DFT results

With r2SCAN+rVV10, we obtain for rock-salt BrLi a C33 of 53.8 GPa, a C44 of 22.1 GPa and a C66 of 22.1 GPa. Experimentally, it has a C44 of 19.1 GPa (rock salt, single crystal).
With LAK, we obtain for GeHfO₄ (space group I4₁/a) an atomic volume of 10.6 Å^3/atom. Measurements on it find a volume of 10.34 Å³/atom (diffraction).
With revPBE, we obtain for ClOTi (space group Pmmn) (remark: it relaxed far from the starting structure; in its own antiferromagnetic order) a total magnetic moment per atom of 0.00 Bohr magnetons per atom.
With RPBE, we obtain for wurtzite BeO a clamped-ion dielectric permittivity ε(∞) of 3.10. Experiment gives it an electronic permittivity of 3 (alpha, 300 K, approximate).
Calculations on spinel Fe₂MnO₄ with rev-vdW-DF2 yield an atomic volume of 10.5 Å^3/atom. In the lab, it shows a volume of 10.96 Å³/atom (diffraction).
Calculations on natalyite (NaO₆Si₂V) with AM05 yield a cell parameter a of 9.750 Å, a length of lattice vector b of 8.751 Å, a unit-cell edge length c of 5.274 Å and a lattice parameter β of 107.15 °. When NaO6Si2V (C2/c) is measured, a = 9.634, b = 8.741, c = 5.296 Å (on the paper's own axes).
With MS2, we obtain for AlC₃Ta₄ (space group P6₃/mmc) an enthalpy of formation of -0.57 eV atom⁻¹.
With HSEsol, we obtain for rhombohedral Sb₂Te₃ an enthalpy of formation of -0.12 eV atom⁻¹. Experimentally, it has a formation enthalpy of -56.5 kJ/mol (rhombohedral, 298 K).
Calculations on B2 ScAg (space group Pm-3m) with r2SCAN+D3 yield an atomic volume of 19.5 Å^3/atom. Experiment gives it a volume of 19.86 Å³/atom (diffraction).
Calculations on delta-AlHO₂ (space group Pmn2₁) with MS2 yield an orientation-averaged shear modulus G of 136 GPa, an isotropic modulus of elasticity E of 322 GPa, an isotropic Poisson ratio ν of 0.181, a C11 of 428 GPa, a C12 of 75.6 GPa and a C13 of 109 GPa. When it is measured, the shear modulus is 145.2 GPa (single crystal, Brillouin scattering).
With DFT (LDA), we obtain for cubanite (CuFe₂S₃) (space group Pnma) (remark: it relaxed far from the starting structure) an orientation-averaged shear modulus G of 35.1 GPa, an isotropic modulus of elasticity E of 95.4 GPa, an isotropic Poisson ratio ν of 0.359, a C11 of 188 GPa, a C12 of 64.5 GPa and a C13 of 84.9 GPa.
Calculations on CRe₂ (space group P6₃/mmc) with revPBE yield a compression modulus of 393 GPa. In the lab, CRe2 (P63/mmc) shows a bulk modulus of 375 GPa (single crystal, single-crystal XRD under compression).